Formula, Space group, Case, expt., Method, V/N [Å³ per atom]
Sc2FeSi2, No. 12, spin polarization neglected, -, DFT (r2SCAN), 16.1
Ra2BiScO6, No. 225, -, -, DFT (r2SCAN), 15.2
iron silicon sulfide (Fe2SiS4), No. 227, -, Fe2SiS4 (Pnma): volume = 18.54 Å³/atom (diffraction), DFT-PBE, 15.4
Li4Mg3HgAs4, P-43m, -, -, DFT-PBEsol, 19.6
Na2MgGaF6, No. 148, -, -, r2SCAN+U, 12.4
Rb3HSe2O8, C2/c, -, "Rb3HSe2O8 (C2): volume = 16.71 Å³/atom (4 K, diffraction)", r2SCAN+rVV10, 16.5
CdZn2V6O12, No. 82, -, -, r2SCAN+U, 11.0
Cs3Ag3C16Cl6, Pm, -, -, r2SCAN+rVV10, 18.0
Ni6GaSe2, No. 107, -, -, DFT (r2SCAN), 13.1
CuCrBr5, No. 12, -, -, r2SCAN+rVV10, 25.7
L21 YAu2In, -, -, volume = 20.58 Å³/atom (diffraction), DFT-PBE, 21.5
CaMnO(AsO4), C2/c, -, -, r2SCAN+U, 12.0
BaCoMnOSe2, No. 11, -, -, DFT (r2SCAN), 23.1
KPF6, Fm-3m, -, KPF6 (Pa-3): volume = 14.32 Å³/atom (diffraction), DFT-PBE, 20.2
Ag2HgS2, C2/m, -, Ag2HgS2 (P21/c): volume = 20.34 Å³/atom (diffraction), r2SCAN+D4, 21.1
NaNb6O15F, No. 38, -, -, hybrid DFT (HSE06), 12.8